Simulation summary

compound, symmetry, system, theory, remark, result, experiment
α-magnesium sulfate, -, biaxially strained by -1.5% in the (001) plane, PBEsol, doubtful, hole mass (harmonic mean over directions) 2.003 m_e, -
orthorhombic magnesium cobaltite (MgCo2O4), Pmmn, "-3.6% equibiaxial strain in (100), other strain components zero", PBE, doubtful, hole mass (harmonic mean over directions) 3.006 m_e, -
cubic SnGe, F-43m, biaxially strained by +3% in the (001) plane, SCAN, -, volume 30 Å³ per atom, -
trigonal In2AuSn, P3m1, -, SevenNet-l3i5 (machine-learned potential), -, elastic constant C11 34.92 GPa; elastic constant C12 35.80 GPa; elastic constant C13 39.59 GPa; elastic constant C33 57.29 GPa; elastic constant C44 -1.29 GPa, -
monoclinic ScGa2AlO6, Cm, -, r²SCAN, -, electron effective mass 0.38 electron masses, -
polar orthorhombic zirconia, -, -1.5% [010] uniaxial strain, PET-MAD-S 1.6 (machine-learned potential), -, "energy relative to the unstrained cell 2.324 meV/atom; uniaxial stress, positive in tension -4.437 GPa", -
GdGa3O6, R3, -, r²SCAN, doubtful: it includes the strain energy of another functional's geometry, formation energy -2.4 eV per atom, -
RuRhGa2, Fm-3m, on the lattice of RuCoGa2, PBEsol, -, bulk modulus 303 GPa, -
tetragonal NbAg, P4/mmm, -, PBEsol, -, volume 17 Å³ per atom, -
cubic aluminum antimonide (AlSb), F-43m, biaxially strained by +3% in the (111) plane, GW (G₀W₀@PBE), -, calculated band gap 1.1 eV, unstrained AlSb (F-43m): band gap = 1.6 eV (300 K)
tetragonal PdCoGaAl, P4mm, pressure: 6 GPa, PBEsol, -, magnetic moment 0.1 μB per atom, -
rhombohedral MgLa2TiO6, R-3, -, PBE, without LO-TO splitting, highest zone-center phonon 691 cm⁻¹, "MgLa2TiO6 (P21/c): highest zone-centre phonon = 722.2 cm⁻¹ (powder, Raman)"
trigonal MgCdHgTe3, P3m1, -, PET-OMAD-S (machine-learned potential), -, lowest optical phonon at the zone centre (negative if imaginary) 15.67 cm⁻¹, -
tetragonal CaMnBi2, P4/nmm, -, r²SCAN, -, magnetic moment 0.0 μB per atom, -
trigonal In3GaSe3S, P3m1, biaxially strained by -1% in the (0001) plane, PBE+D3(BJ), -, lattice constant a 3.889 Å; lattice constant c 16.53 Å; density 5.238 g/cm³; mean distance to the nearest neighbour 2.577 Å; shortest distance from In to its first shell of neighbours 2.540 Å; longest distance from In to its first shell of neighbours 2.794 Å, -
HfWMo2N4, P2/m, +1.5% biaxial strain in the (100) plane, PBE, -, lattice constant a 4.942 Å; lattice constant b 2.969 Å; lattice constant c 5.863 Å; density 11.78 g/cm³; mean distance to the nearest neighbour 2.208 Å; shortest distance from N to its first shell of neighbours 2.182 Å, -
h-magnesium oxide, -, -, rigid-ion Morse (force field), -, lowest optical phonon at the zone centre (negative if imaginary) 258.6 cm⁻¹, -
tetragonal Pb2ScBiO6, P4/mmm, pressure: 1.5 GPa, CHGNet 0.3.0 (machine-learned potential), -, volume 15 Å³ per atom, -
trigonal InGaSb2, P3m1, -, PBE, -, volume 33 Å³ per atom, -
trigonal Al2PAs, P3m1, +3% [0001] uniaxial strain, PBE, -, calculated band gap 1.1 eV, -
FeCoB, Ima2, -0.75% biaxial strain in the (001) plane, PBEsol, -, lattice constant a 4.118 Å; lattice constant b 4.938 Å; lattice constant c 4.999 Å; density 8.206 g/cm³; mean distance to the nearest neighbour 2.099 Å; shortest distance from Fe to its first shell of neighbours 2.126 Å, -
tetragonal Pb3SnTi2O9, P4/mmm, -, PBEsol, -, volume 13 Å³ per atom, -
tetragonal SmPd2Ga2, I4/mmm, -, PBEsol, -, density of states within about 0.2 eV of the Fermi level 2.336 states/eV per atom; spin polarisation near the Fermi level 73.11 %; largest spin moment on one atom 5.612 μB, -
Ru2CuNi, Pmmm, +3% biaxial strain in the (001) plane, PBE, -, density of states within about 0.2 eV of the Fermi level 1.177 states/eV per atom; mean Fermi velocity 3.265 10⁵ m/s, -